Computed values

HSE12s run on Sb2S3 in P-1 finished: mean electron mass = 0.58 electron masses
SevenNet-0 (machine-learned potential) run on Al6OsReU4 in P-3m1 finished: highest zone-centre vibration of the computed cell = 405.8 cm⁻¹
DFT-PBEsol run on MnHgTe2 in R-3m, (11-20) surface, 3.8 Å film finished: surface energy = 0.36 J/m²
r2SCAN+D3(BJ) run on Al4C5Zr2 in R-3m, chlorine atom occupying a carbon lattice site (next to 3 Al and 3 Zr), 1 out of 20 finished: density of states within about 0.4 eV of the Fermi level = 0.116 states/eV per atom
rev-vdW-DF2 run on Nb2PdS6 in C2/m finished: volume = 19.1 Å³ per atom
DFT-HSE06 run on Ba2LaO6Ru in R-3, arsenic atom occupying an oxygen lattice site, 1 out of 18 (remark: not the ground state; doubtful: the run may have ended in a false, metastable or unconverged electronic or spin state) finished: substitution energy = 5.13 eV
r2SCAN-L run on InLa2Pt2 in P4/mbm, aluminum atom occupying an indium lattice site, 1 out of 6 finished: density of states within about 0.4 eV of the Fermi level = 0.647 states/eV per atom
vdW-DF3-opt1 run on CuGaSe4Sn in I-4, neutral selenium vacancy, pure-element reservoirs, 35-atom supercell (remark: doubtful: it includes the strain energy of another functional's geometry) finished: defect formation energy = 1.66 eV
DFT-r2SCAN run on Hf5Ru4V in P4/mmm, (110)-oriented surface, 6.8 Å thick finished: work function = 4.39 eV
DFT-r2SCAN run on Ba2GeMg2Si in Pmc2_1 finished: elastic Debye temperature = 248.4 K
DFT-PBEsol run on Ge5Sn2 in P-1, silicon atom occupying a germanium lattice site (site 2 of 5), 1 out of 20 finished: substitution energy = 0.10 eV
DFT-r2SCAN run on GaNbO4 in C2/m finished: lattice constant a = 12.49 Å, lattice constant b = 3.794 Å, lattice constant c = 6.624 Å [measured: a = 12.66, b = 3.792, c = 6.615 Å (diffraction, on the paper's own axes)]
BEEF-vdW run on Al9Cu2Pt4 in P3m1, neutral platinum vacancy (site 1 of 4), pure-element reservoirs, 45-atom supercell (remark: doubtful: it includes the strain energy of another functional's geometry) finished: defect formation energy = 2.80 eV
DFT-HSE06 run on Fe4PdNi7 in Cmmm (remark: doubtful: it includes the strain energy of another functional's geometry) finished: energy of formation = -0.10 eV per atom
DFT-PBEsol run on MoN3Ta2 in Pmc2_1, neutral nitrogen vacancy (next to 4 Mo and 1 Ta), supercell size: 24 atoms finished: density of states within about 0.4 eV of the Fermi level = 0.330 states/eV per atom
BEEF-vdW run on ScZn2Zr in Cmcm, (010)-oriented surface, 14.0 Å thick finished: density of states within about 0.2 eV of the Fermi level = 0.949 states/eV per atom